Computed values

Compound & Symmetry & System & Functional & Remark & Result & experiment \\
\hline
zinc-blende AlAs & F-43m & - & HSE06 with spin-orbit coupling where it matters, averaged at 300 K, over all directions & - & direction-averaged hole mass from HSE06 0.56 m₀ & - \\
alpha-ThSi2-type LaGe2 & I41/amd & - & DFT-r2SCAN & - & mass density 6.52 g/cm³; decomposition energy ΔEd (compound minus competing phases) 12 meV atom⁻¹; cohesive energy of the solid 4.64 eV/atom; density of states at the Fermi energy 0.39 per eV per atom & density = 7.059 g/cm³ (α-ThSi2 type, pycnometric) \\
CuGeAs2 & #122 & - & DFT-r2SCAN & - & bulk modulus B 76 GPa & - \\
Mn3Co4Ga & R-3m & - & DFT-r2SCAN & - & calculated VBM–CBM gap 0.0 eV & - \\
rock-salt ZrN & Fm-3m & (100) surface & the study of adsorption in the RPA (on RPBE's orbitals and structures) & - & RPA energy of CO bound to a single surface atom minus that at its lowest-energy other site -0.09 eV & - \\
inverse spinel zinc orthostannate & #74 & - & derived from HSE06, and from the study of self-trapping (r2SCAN, with the carrier's self-interaction removed), with any spin-orbit correction & - & calculated bandgap with any SOC correction, minus the depth of the hole polaron level 1.87 eV & - \\
Pt45Zn10Sb5N & #83 & spin-restricted & DFT-r2SCAN & - & cell volume per atom 15 Å3/atom & - \\
HgBeS2 & I-42d & neutral S vacancy, S-rich & r2SCAN+rVV10 & - & E_f 2.0 eV & - \\
(10-10) Nb3GaC2 surface & #194 & - & DFT-r2SCAN & - & specific surface energy 2.0 J m⁻² & - \\
Ti3Nb2B6 & #65 & F at an interstitial site (F_{i}) & DFT-r2SCAN & - & binding energy of a single interstitial F atom 0.47 eV; relaxation volume Ω_rel of an interstitial fluorine atom 9.7 Å3; M_tot(host cell + one F atom) − M_tot(host cell) 0.00 Bohr magnetons & - \\
(001) In2AsP surface & #115 & - & DFT-r2SCAN & - & specific surface energy 0.8 J m⁻² & - \\
(131) CoIr5 surface & #65 & - & DFT-r2SCAN & - & meta-GGA (r2SCAN) adsorption energy for *H -0.588 eV & - \\
(100) BaGa2SiS6 surface & #1 & - & DFT-r2SCAN & may be polar & specific surface energy 0.6 J m⁻² & - \\
(0001) Zr3Tc2Tl surface & #164 & slab: large & DFT-r2SCAN & - & meta-GGA (r2SCAN) adsorption energy for *F -1.877 eV & - \\
Fe3Al (triiron aluminide) & #225 & (110) surface plane & DFT-r2SCAN & - & meta-GGA (r2SCAN) adsorption energy for *H -0.77 eV; meta-GGA (r2SCAN) adsorption energy for *S -2.51 eV; hydrogen adsorption energy minus sulfur adsorption energy with the r2SCAN meta-GGA functional 1.73 eV & - \\
Mg2Zn3 & #166 & - & DFT-r2SCAN & - & formation energy -0.1 eV/atom & - \\
Hf2N & P-3m1 & - & r2SCAN+rVV10 & - & formation energy -1.4 eV/atom & - \\
TlBi & #11 & - & r2SCAN+rVV10 & - & cell volume per atom 31 Å3/atom & - \\
Cs3GeTe3 & #15 & - & DFT-HSE06 & - & calculated VBM–CBM gap 1.9 eV & - \\
Y4Pt2GeAs & #6 & - & DFT-r2SCAN & - & bulk modulus B 97 GPa & - \\
MgNi5As2 & #71 & - & DFT-r2SCAN & - & surface energy of the most stable facet and termination 1.08 J m⁻² & - \\
Fe2MoAl & #225 & - & DFT-r2SCAN & - & maximum on-site magnetic moment 2.23 Bohr magnetons; net magnetization 0.00 T; abs((N_↑ − N_↓)/(N_↑ + N_↓)) at EF 0.00 %; E(lowest non-FM order) − E(FM) -266 meV per magnetic atom & - \\
Ho3ScO6 & #148 & - & DFT-r2SCAN & - & formation energy -3.9 eV/atom & - \\
Hf3Te2 & #139 & - & vdW-DF3-opt2 & - & magnetization M 0.0 μB per atom & - \\
Y5ZrN6 & C2/m & element: N, hole: whole & r2SCAN, with a whole hole & - & N K-edge energy at the first inflection point (full core hole) 396.5 eV; photon energy of the first N K-edge NEXAFS peak (FCH) 400.5 eV; full-core-hole (FCH) N 1s photoabsorption cross section at the lowest-energy peak 1.411 Mb; N K-edge XANES main peak position with a full core hole 400.5 eV & - \\
W7Ni6 & #166 & - & DFT-r2SCAN & - & bulk modulus B 298 GPa & - \\
Y3InO6 & #206 & - & DFT-HSE06 & - & calculated direct gap Eg^dir 4.06 eV; calculated electronic band gap Eg with SOC included 3.99 eV & Y1.5In0.5O3 (alloy, Ia-3): band gap = 4.7 eV (film, UV-vis transmission) \\
Ag3SiTe4 & I-42m & (101) surface & DFT-r2SCAN & - & E_vac − EF 5.3 eV & - \\
K2MgZnF6 & #225 & - & DFT-r2SCAN & - & cell volume per atom 13 Å3/atom & - \\
Li2Pd5Te & #139 & - & DFT-r2SCAN & - & bulk modulus B 122 GPa & - \\
K2MoF5 & C2/c & - & r2SCAN+U & - & bulk modulus B 34 GPa & - \\
Mn2TaSe6 & #12 & - & r2SCAN+rVV10 & - & exfoliation energy 22.2 meV Å⁻²; exfoliation energy excluding the vdW contribution 5.4 meV Å⁻² & - \\